* hexagonal PtTiGe (P-6m2): PBEsol lowest zone-centre optic mode frequency (negative when imaginary) 92.92 cm^-1, ρab (phonon-limited, 300 K) 44.04 uOhm cm, phonon contribution to the c-axis resistivity at 300 K 25.78 uOhm cm, electron-phonon mass enhancement parameter λ 0.233, average distance an electron travels between collisions at 300 K 7.298 nm [experimental value: PtTiGe (Pnma): resistivity = 1085 μΩ cm (polycrystal, 300 K, four-probe)]
* rhombohedral ordered AlTe0.25Se0.25S0.5 (R3m), external pressure of 4 GPa: r2SCAN+D3(BJ) atomic volume 22.5 Å3/atom
* orthorhombic tungsten monophosphide, uniaxial [100] strain of +1%: LDA density of states within about 0.2 eV of the Fermi energy 0.423 states/eV per atom
* cubic OsSrNa2O6 (Fm-3m): r2SCAN (remark: without LO-TO splitting) top zone-centre optical mode 884 cm^-1
* ferroelectric LiTaO3 (R3c), -1.5% uniaxial strain along [0001]: HSE06+BSE Eb^exc of the direct-exciton ground state 0.574 eV, lowest optically allowed excitonic transition energy 4.525 eV, index of refraction at 589 nm (excitons included) 2.375 [experimental value: unstrained LiTaO3 (R3c): refractive index = 2.1834 (single crystal, at 600 nm)]
* triclinic GaKSiSeS3 (P1): PBEsol (remark: doubtful) mh* (harmonic average over directions) 1.662 m_0
* rhombohedral In2YKI6 (R3): PBEsol Debye temperature ΘD from the average sound velocity 73.21 K
* orthorhombic Pd3Nb3Ti3ZrHf2 (Cmm2): PET-OMat-S (machine-learned potential) G_Hill 40.94 GPa, E_VRH 111.8 GPa, largest normal-mode wavenumber at the simulation cell's Brillouin-zone center 238.7 cm^-1, alloy formation enthalpy from the P4mm parent compounds HfTiNbPd and ZrTiNbPd -0.251 meV atom⁻¹, polycrystalline Poisson's ratio ν (Hill average) 0.365, polycrystalline P-wave velocity 4.579 km/s
* triclinic PbGeCl2I2 (P-1): DD-PBE0 calculated band-gap energy 3.48 eV
* tetragonal AuTa (P4/nmm), uniaxial [100] strain of +2.4%: PBEsol atomic volume 17.3 Å3/atom
* Y2Ge2O7 (P21/m): r2SCAN+D3(BJ)-ATM largest normal-mode wavenumber at the simulation cell's Brillouin-zone center 892.4 cm^-1
* tetragonal ordered K0.5Li0.5InSe2 (I-4): r2SCAN (remark: without LO-TO splitting) top zone-centre optical mode 219 cm^-1